Computed values

Formula & Space group & Functional & Remark & Result & lab value \\
\hline
ScZrSi & P4/nmm & r²SCAN & - & unscreened plasma energy of free electrons 3.07 eV; least unscreened plasma energy over polarisations 2.02 eV; lowest plasmon 15.81 eV; sunlight absorbed by an opaque piece 47 %; daylight through a 10 nm film 20 %; width of hyperbolic range 0.00 eV & - \\
tetragonal CoLa$_{2}$MgY & P4/mmm & r²SCAN & - & unscreened plasma energy of free electrons 3.57 eV; lowest plasmon 10.67 eV; plasmonic quality −ε1/ε2 at 633 nm 0.41; sunlight absorbed by an opaque piece 38 %; daylight through a 10 nm film 32 %; width of hyperbolic range 0.00 eV & - \\
rhombohedral IrLi$_{8}$O$_{6}$ & R$\bar{3}$ & GW (G0W0@HSE06) & - & theoretical least direct gap 2.63 eV; quasiparticle weight at valence top 0.78; quasiparticle weight at conduction bottom 0.78 & - \\
rhombohedral AsBPd$_{6}$Sr$_{2}$ & R$\bar{3}$m & r²SCAN & - & shear modulus 32.9 GPa; Young's modulus 89.3 GPa; Poisson ratio 0.36; density 8.06 g/cm³; hydrostatic bulk modulus 105 GPa; universal anisotropy index 0.74 & - \\
tetragonal CaMgOY$_{2}$ & P4/mmm & r²SCAN & - & wavelength (dip in reflectance) 740 nm; reflectance (dip in reflectance) 39 % & - \\
Zn3(AsO4)2·4H2O & P-1 & r²SCAN & - & energy above hull 0.0 meV/atom; cohesive energy 3.83 eV/atom; density 3.73 g/cm³ & - \\
monoclinic GeSbSc$_{4}$Se$_{2}$ & P2/m & r²SCAN & - & formation energy -1.45 eV/atom & - \\
orthorhombic Ba$_{3}$OSi & Imma & HSE06 & - & theoretical band gap 0.33 eV & Ba3OSi (orthorhombic inverse perovskite, Pnma): band gap = 0.62 eV (ceramic, 300 K, diffuse reflectance) \\
Sc3In7 & C2/m & r²SCAN & - & states at the Fermi level per eV per atom of its element (Sc 3d) 0.97; states at the Fermi level per eV per atom of its element (In 5s) 0.047; states at the Fermi level per eV per atom of its element (In 5p) 0.24 & - \\
RbPbLaCl6 & P-31c & r²SCAN+rVV10 & - & shear modulus 4.3 GPa; Young's modulus 11.7 GPa; Poisson ratio 0.37; density 3.38 g/cm³; hydrostatic bulk modulus 12.4 GPa; universal anisotropy index 2.6 & - \\
orthorhombic CdF$_{6}$GaTl & Imma & r²SCAN & - & formation energy -2.56 eV/atom & - \\
Sc2Pd3Ga & P-3m1 & r²SCAN & metallic, and in good metals electrons carry most of the heat & bulk over shear modulus 7.69; longitudinal sound speed 4.40 km/s; transverse sound speed 1.47 km/s; mean sound speed 1.67 km/s; Debye temperature 195 K; minimum lattice thermal conductivity 0.63 W/(m K) & - \\
monoclinic C$_{5}$H$_{4}$IN$_{2}$O$_{2}$Rh & P2$_{1}$/c & r²SCAN+rVV10 & - & mean Bader basin volume (Rh) 18.6 Å³; mean Bader basin volume (C) 11.0 Å³; mean Bader basin volume (O) 19.5 Å³; mean Bader basin volume (N) 11.8 Å³; mean Bader basin volume (H) 5.7 Å³; mean Bader basin volume (I) 47.4 Å³ & - \\
CuMoO$_{4}$-III & P$\bar{1}$ & r²SCAN & - & elastic constant (C24) -15.3 GPa; elastic constant (C25) -19.7 GPa; elastic constant (C26) -57.0 GPa; elastic constant (C34) -26.1 GPa; elastic constant (C35) -53.5 GPa; elastic constant (C36) -8.3 GPa & - \\
Ra2Pb3O8 & C2/m & r²SCAN shifted to the HSE06 gap & - & refractive index at long wavelengths 2.05; electronic permittivity 4.21; refractive index at 589 nm 2.15; birefringence at long wavelengths 0.060; birefringence at 589 nm 0.063; onset of direct absorption at 1 per μm 2.78 eV & - \\
hexagonal FeSbZr & P6$_{3}$mc & r²SCAN & - & net magnetic moment 0.00 μB/atom & - \\